YBaCuFeO5 (P4mm): theory against experiment

Lattice constant a: calculated: GGA-PBEsol 3.856 Å; GGA-PBE 3.894 Å; LDA 3.818 Å | experiment: 3.893 Å (oxygen-deficient perovskite, tetragonal, neutron powder diffraction); 3.871 Å (powder XRD); 3.867 Å; 3.86 Å
Lattice constant c: calculated: LDA 7.361 Å; GGA-PBEsol 7.543 Å; GGA-PBE 7.815 Å | experiment: 7.64 Å; 7.663 Å (powder XRD)